Computed values

Pd4SnBi (F-43m) (on the lattice of Ag4SnBi) was studied in PBEsol (remark: without LO-TO splitting), where its highest Γ-point phonon frequency equals 206 cm^-1.

Within r2SCAN, V3ZrC4 (Pmm2) is found to have a calculated bandgap energy of 0.0 eV.

α-WO3 (P4/ncc) (-3% strain applied along the [110] axis) was studied in r2SCAN, where its mean transverse normal strain equals -0.082 %.

Within r2SCAN+SOC, Mg2LaCdP3 (P63/mmc) is found to have an average electron effective mass of 0.52 m_0.

Within ωB97X, ferroelectric orthorhombic ZrO2 (applied [001]–[010] shear of +2.4%) is found to have a calculated direct gap Eg,dir of 10.89 eV. Measurements on unstrained ZrO2 (monoclinic, P21/c) find a smallest direct gap of 5.3 eV (electron energy loss spectroscopy).

MgRb2GeO4 (I-4) was studied in r2SCAN+D3(BJ)-ATM, where its formation energy from the elements equals -2.2 eV per atom.

Within GAM, AlCuS2 (P63/mmc) (-1.2% strain applied along the [11-20] axis) is found to have a softest optical mode frequency at q = 0 (negative if unstable) of 25.37 cm^-1, a mean high-frequency relative permittivity of 6.145 and an orientationally averaged refractive index in the long-wavelength limit of 2.479. As measured, unstrained AlCuS2 (chalcopyrite, I-42d) has a refractive index of 2.4.

Within r2SCAN-L, InBi (P4/nmm) (+1.6% biaxial strain in the (001) plane) is found to have an avg. Fermi velocity vF of 5.917 10⁵ m/s and an average in-plane stress (tensile positive) of 0.677 GPa.

Within PBEsol, Rb3AsSe4 (I-43m) (remark: doubtful) is found to have a mean high-frequency relative permittivity of 4.595 and an orientationally averaged refractive index in the long-wavelength limit of 2.144.

CdHg5Se3Te3 (P3m1) was studied in r2SCAN, where its calculated bandgap energy equals 0.0 eV.

Within optPBE-vdW, Zn4YCd (P6/mmm) is found to have a density of states within about 0.2 eV of the Fermi energy of 0.421 states/eV per atom.

Within HSE06, Ti2TaNb3 (Cmmm) is found to have a Debye temperature ΘD from the average sound velocity of 267.2 K.

Within PBEsol, ZnCaTeO5 (C2/c) is found to have an average electron effective mass of 0.36 m_0.

Within r2SCAN, PtLaN (P42/mmc) is found to have a formation energy from the elements of -1.0 eV per atom.

Within r2SCAN, Zn2MgS2Se (Imm2) (at the lattice parameters of CdZn2S2Se) is found to have an average nearest-neighbor distance ⟨dNN⟩ of 2.413 Å and a mean distance between the magnesium site and the 4 closest atoms of 2.519 Å.

Within r2SCAN, B2 RuSi is found to have a lattice parameter a of 2.912 Å, a crystallographic density Dx of 8.684 g/cm^3, an average nearest-neighbor distance ⟨dNN⟩ of 2.522 Å and a minimum nearest-neighbour distance for Ru of 2.522 Å. As measured, it has a = 2.9 Å (α, CsCl type) and a density of 8.5 g/cm³ (β, B2).

FeN4 (P-1) (-2% biaxial strain in the (001) plane) was studied in PBEsol, where its V/N equals 7 A^3/atom.

Within PBEsol, B4PAsSb2 (R3m) (remark: doubtful) is found to have a static dielectric constant of 11.

InCu (P63/mmc) (at 5 GPa) was studied in HSE06, where its density of states within about 0.2 eV of the Fermi energy equals 0.363 states/eV per atom and its avg. Fermi velocity vF equals 12.49 10⁵ m/s.

MnNi3 (R-3m) was studied in PBEsol+SOC, where its magnetization M equals 1.2 μB/atom. In the lab, Ni0.75Mn0.25 (Pm-3m) shows a saturation moment per atom of 1.02 μB (atomically ordered).

Within r2SCAN, Sn3HgPb2Se6 (C2/m) (-3% uniaxial deformation along [010], cell otherwise fixed) is found to have a strain energy per atom of 4.977 meV atom⁻¹ and a σ_uniaxial (tensile > 0) of -1.947 GPa.

Within EAM (force field), WTi4 (I4/m) (remark: without LO-TO splitting) is found to have a highest Γ-point phonon frequency of 302 cm^-1.

Al3Sc2Ge (R-3m) was studied in PBEsol, where its bulk modulus K equals 94 GPa.

Within PET-OMat-S (machine-learned potential), CuGe2Te3 (Imm2) is found to have a VRH shear modulus G of 16.57 GPa, a modulus of elasticity (Hill average) of 44.12 GPa, a ν (Hill average) of 0.331, an isotropic aggregate VP of 3.211 km s⁻¹, a transverse sound velocity vt of the polycrystalline aggregate of 1.613 km s⁻¹ and a Debye temperature ΘD from the average sound velocity of 182.5 K.

Within r2SCAN, SrHg3Ga (I4mm) (+1.5% uniaxial strain along [100]) is found to have a V/N of 26 A^3/atom.

Within PBEsol, Cu3NiY4 (P4/mmm) is found to have a bulk modulus K of 82 GPa.

Zn2Nb3 (I4/mmm) (at the lattice parameters of Nb3Au2) was studied in PBEsol, where its density of states within about 0.2 eV of the Fermi energy equals 0.804 states/eV per atom, its direction-averaged Drude plasma frequency equals 4.361 eV, its in-plane Drude plasma frequency equals 4.304 eV, its ħω_p,c equals 4.473 eV, its direction-averaged ρλ equals 10.93 10⁻¹⁶ Ω m² and its (ρλ)_ab equals 10.93 10⁻¹⁶ Ω m².

Within PBEsol, ZnCdMg2O4 (P-42m) is found to have an average electron effective mass of 0.23 m_0.

Within rVV10, Bi3SbS4Br4 (P1) is found to have a hole conductivity effective mass (directional harmonic mean) of 0.850 m_0, a VRH shear modulus G of 11.56 GPa, a modulus of elasticity (Hill average) of 30.14 GPa, an ω_max(Γ) of the simulation cell of 291.1 cm^-1, a formation energy referenced to the C2/m phases of SbSBr and BiSBr of -3.641 meV atom⁻¹ and a ν (Hill average) of 0.304.

Within LDA, halite (NaCl) is found to have a bulk modulus K of 32 GPa. Experimentally, NaCl (Fm-3m) has a bulk modulus of 24 GPa (NaCl structure, 298 K, adiabatic).

Within r2SCAN, Cd3Be2Te5 (I-4m2) is found to have a crystallographic density Dx of 5.531 g/cm^3, an average nearest-neighbor distance ⟨dNN⟩ of 2.635 Å, a lattice parameter a of 4.328 Å, a lattice constant c of 31.83 Å and a mean distance between the beryllium site and the 4 closest atoms of 2.523 Å.

Within r2SCAN, Mo2NbW6Ta3 (Immm) is found to have a lattice parameter a of 4.511 Å, a b-axis lattice constant of 9.081 Å, a lattice constant c of 9.613 Å, a crystallographic density Dx of 16.28 g/cm^3 and an average nearest-neighbor distance ⟨dNN⟩ of 2.753 Å.